Calculated properties

compound & space group & lab value & functional & remark & energy of formation [eV/atom] \\
\hline
Bi$_{2}$TaPO$_{8}$ & Cm & - & r²SCAN & doubtful: it includes the strain energy of another functional's geometry & -2.0 \\
In$_{3}$Ga$_{2}$AlAs$_{6}$ & P3m1 & - & PBEsol & - & -0.2 \\
Li$_{4}$Co$_{3}$NiO$_{8}$ & R-3m & - & LDA & - & -1.8 \\
Li$_{2}$VOF$_{3}$ & P4$_{1}$ & - & PBE+U & - & -3.0 \\
Sn$_{4}$PbGe$_{5}$ & R3m & - & MACE-MPA-0 (machine-learned potential) & - & 0.1 \\
VSnHfSe6 & P3m1 & - & LDA & doubtful: it includes the strain energy of another functional's geometry & -0.7 \\
GaAlInP$_{3}$ & P3m1 & - & PET-MAD-S 1.6 (machine-learned potential) & - & -0.5 \\
YSc2In2N5 & R3m & - & SevenNet-l3i5+D3(BJ) (machine-learned potential) & - & -1.2 \\
SrDy$_{2}$MnS$_{5}$ & I4/mcm & - & PBE & - & -2.0 \\
Na$_{2}$CaH$_{2}$Cl$_{2}$ & P4/mmm & - & LDA & - & -1.2 \\
TaVO4 & Pmmm & - & SCAN & doubtful: it includes the strain energy of another functional's geometry & -2.8 \\
BaPr$_{2}$MnO$_{5}$ & P4/mbm & - & PBE+U & - & -3.1 \\
SiGe & Cm & - & MS2 & doubtful: it includes the strain energy of another functional's geometry & 0.0 \\
TiMo$_{2}$NbO$_{8}$ & Cmm2 & - & PBE & - & -2.3 \\
Na$_{7}$LiB$_{4}$O$_{10}$ & P1 & - & PBE+D3(BJ) & doubtful: it includes the strain energy of another functional's geometry & -2.1 \\
Pd$_{3}$Fe & I4/mmm & Pd3Fe (Pm-3m): formation enthalpy -63.99 kJ/mol, or -0.1658 eV/atom (high-temperature direct synthesis calorimetry) & PBEsol & doubtful: it includes the strain energy of another functional's geometry & -0.1 \\